Computed values

formula & symmetry & measured & method & mean atomic volume [Å^3/atom] \\
\hline
Co2Zn & I4/mmm, no. 139 & - & r2SCAN meta-GGA & 11.6 \\
lutetium oxysulfate & C2/c, no. 15 & - & r2SCAN meta-GGA & 11.2 \\
Ho2Pd2Pb & P4/mbm & volume = 21.76 Å³/atom (diffraction) & r2SCAN meta-GGA & 21.9 \\
Cs3Ag2NiCl9 & P-3m1, no. 164 & - & r2SCAN+U+rVV10 & 25.6 \\
LiMgAl3H12 & P21/c & - & r2SCAN meta-GGA & 12.3 \\
Ta4WRu3 & I4/mmm, no. 139 & - & r2SCAN meta-GGA & 15.9 \\
KEuSiSe4 & P21/m, no. 11 & - & r2SCAN+rVV10 & 27.6 \\
manganese(II) orthophosphate & P-1, no. 2 & Mn3(PO4)2 (P21/c): volume = 12.00 Å³/atom (diffraction) & r2SCAN+U & 12.1 \\
MgIn2Sn & P4/mmm, no. 123 & - & r2SCAN meta-GGA & 24.7 \\
plutonium arsenide & Fm-3m, no. 225 & - & r2SCAN+rVV10 & 26.0 \\
Ni3O2(BO3) & Pbam, no. 55 & - & r2SCAN+U & 9.1 \\
La8Cu2In & C2/m & - & r2SCAN meta-GGA & 31.0 \\
Rb4P2Se6·4H2O & Pnnm, no. 58 & - & r2SCAN meta-GGA & 19.4 \\
Rb3KFe2O8 & P-3m1, no. 164 & - & r2SCAN+U & 18.3 \\
RbLaVS4 & P-1, no. 2 & - & r2SCAN+rVV10 & 27.2 \\
Ag3Au7Zn2 & P2/m, no. 10 & - & r2SCAN meta-GGA & 17.6 \\
Ni15ZnGe4 & P4/mmm, no. 123 & - & r2SCAN meta-GGA & 11.0 \\
La6MgTe8 & Fm-3m & - & r2SCAN+rVV10 & 35.3 \\
Ca2Rh5Ga2Sn & P4/mbm, no. 127 & - & r2SCAN meta-GGA & 17.0 \\
Na2Cu2NpSe4 & C2/m, no. 12 & - & r2SCAN meta-GGA & 22.5 \\
ZnCoF5 & C2/c, no. 15 & - & r2SCAN+U & 12.1 \\
Nb4Pd & Fmmm & - & r2SCAN meta-GGA & 17.3 \\
C12H9ClN2O4 & P-1, no. 2 & - & r2SCAN+rVV10 & 9.7 \\
Zr4AgIn3 & I4/mmm, no. 139 & - & r2SCAN meta-GGA & 21.4 \\
CaGa2Se2S2 & Cccm & - & r2SCAN meta-GGA & 23.9 \\
L10 CoPd & - & - & r2SCAN meta-GGA & 13.1 \\
Sr5Bi3O & I4/mcm, no. 140 & - & r2SCAN+rVV10 & 33.1 \\
RbNaGeF6 & P312 & - & r2SCAN meta-GGA & 17.3 \\
LaRh2In2 & P4/nmm & - & r2SCAN meta-GGA & 22.1 \\
K2SrV3F12 & C2/m, no. 12 & - & r2SCAN+U & 16.3 \\
Mn2Ge & Pnma, no. 62 & - & r2SCAN meta-GGA & 15.0 \\
Ca3PuO6 & R-3, no. 148 & - & r2SCAN meta-GGA & 15.0 \\